DFT results

At the DFT (PBE) level, CoPd (space group P3m1) (+1.2% uniaxial strain along [0001]) shows a volume of 13.5 Å³/atom. At the DFT (PBE) level, NaLiTaNbO$_6$ (space group R3, No. 146) shows a mean electron effective mass of 1.20 m_e. According to PBEsol+U, rhombohedral FeF3 (space group R-3c) (+3.38% shear strain between [11-20] and [1-100]) has a net magnetic moment of 0.00 μB/atom. At the DFT (PBEsol) level, YSc2InN4 (space group Pmm2) (-2% biaxial strain in the (001) plane) shows a volume of 12.0 Å³/atom. At the DFT (PBEsol) level, 3C-SiC (-1.5% isotropic strain within the (110) plane) shows a lowest optical phonon at the zone centre (negative if imaginary) of 798.7 cm⁻¹, a mean electronic relative permittivity of 7.012 and a long-wavelength refractive index (mean over directions) of 2.648. Experiment gives unstrained SiC (3C, F-43m) a refractive index of 2.55. Experiment gives unstrained SiC (F-43m) an electronic permittivity of 6.52. At the DFT (PBE) level, theta-Al2O3 (space group C2/m) shows a formation energy of -2.98 eV/atom. When Al2O3 (phase not stated) is measured, the formation enthalpy is -398 kcal/mol, or -3.45 eV/atom (298 K). At the DFT-LDA level, a 2D sheet of indium gallium sulfide (InGaS$_2$) (using the InGaSe$_2$ cell parameters) (remark: doubtful) shows an ionization energy of 6.34 eV. At the PBE+D3(BJ) level, tungsten molybdenum sulfide (WMoS$_4$) (space group R3m, No. 160) (+1% [11-20] uniaxial strain) shows a lattice constant a of 3.157 Å, a lattice constant c of 36.00 Å, a density of 6.502 g/cm³, a mean distance to the nearest neighbour of 2.400 Å, a shortest distance from S to its first shell of neighbours of 2.396 Å and a longest distance from S to its first shell of neighbours of 2.413 Å. According to DFT (PBEsol), rubidium ruthenium oxide (RbRu$_4$O$_8$) (space group I4/m, No. 87) (+3.6% isotropic strain within the (001) plane) has a density of states within about 0.4 eV of the Fermi level of 0.751 states/eV per atom, an energy relative to the unstrained cell of 19.13 meV/atom and a mean in-plane stress, positive in tension of 7.149 GPa. At the r2SCAN+D3(BJ) level, intermetallic AgInSn$_2$ (space group P-3m1, No. 164) (remark: doubtful: it includes the strain energy of another functional's geometry) shows a formation energy of 0.10 eV/atom. According to r2SCAN meta-GGA, PbSiO4 (space group I-4m2) (on the lattice of GeSiO4) has a calculated smallest direct gap of 3.484 eV. According to LAK, B2 RhAl has a Drude plasma energy (mean over directions) of 4.822 eV and a resistivity times mean free path, ρλ (mean over directions) of 18.16 10⁻¹⁶ Ω m². At the PET-MAD-S 1.6 (machine-learned potential) level, lead cadmium selenide (Pb$_3$CdSe$_4$) (space group C2/m, No. 12) (+3% isotropic strain within the (100) plane) shows a volume of 28.6 Å³/atom. At the DFT (PBE) level, bcc Mg shows a density of 1.770 g/cm³ and a lattice constant a of 3.572 Å. As measured, Mg (HCP, P63/mmc) has a density of 1.74 g/cm³ (298 K). According to PET-MAD-S 1.6 (machine-learned potential), AlGaSe$_2$Te (space group R3m, No. 160) (remark: doubtful: it includes the strain energy of another functional's geometry) has a formation energy of -0.55 eV/atom. At the DFT-LDA level, CdI2-type MgI$_2$ (+1% isotropic strain within the (0001) plane) shows a mean electron effective mass of 0.43 m_e. According to rigid-ion Morse (force field), Co$_2$SiO$_4$ (space group Fd-3m, No. 227) (-2% [001] uniaxial strain) has a volume of 9.6 Å³/atom. Measurements on unstrained Co2SiO4 (Pnma) find a volume of 10.56 Å³/atom (diffraction). At the GFN1-xTB (tight binding) level, SnSi$_3$C$_4$ (space group Amm2, No. 38) (+0.8% [100] uniaxial strain) shows a hole mass (harmonic mean over directions) of 0.840 m_e, an energy relative to the unstrained cell of 0.798 meV/atom and a uniaxial stress, positive in tension of 2.736 GPa. According to r2SCAN meta-GGA, cubic GeS (space group Fm-3m, No. 225) has a formation energy of -0.15 eV/atom. Experimentally, GeS (orthorhombic, Pnma) has a formation enthalpy of -69 kJ/mol. According to DFT (PBEsol), cesium silver oxide (CsAg$_3$O$_2$) (space group P-3m1, No. 164) (-0.8% isotropic strain within the (0001) plane) has an energy relative to the unstrained cell of 0.605 meV/atom and a mean in-plane stress, positive in tension of -0.428 GPa. According to HSE06@PBE, cadmium magnesium fluoride (CdMgF$_4$) (space group Cmmm, No. 65) has a calculated band gap of 6.29 eV. At the DFT (PBE) level, spinel Co$_3$O$_4$ (+0.75% [001] uniaxial strain) (remark: doubtful) shows a volume of 9.3 Å³/atom. Experimentally, unstrained Co3O4 (Fd-3m) has a volume of 9.43 Å³/atom (301 K, diffraction). According to DFT (PBEsol), AlB2-type HfB$_2$ (space group P6/mmm, No. 191) (+0.8% [0001] uniaxial strain) (remark: without LO-TO splitting) has a highest zone-center phonon frequency of 831 cm-1. At the TPSS level, magnesium cadmium zinc oxide (MgCdZn$_2$O$_4$) (space group P3m1, No. 156) (+2.25% [11-20] uniaxial strain) shows a hole mass (harmonic mean over directions) of 0.529 m_e.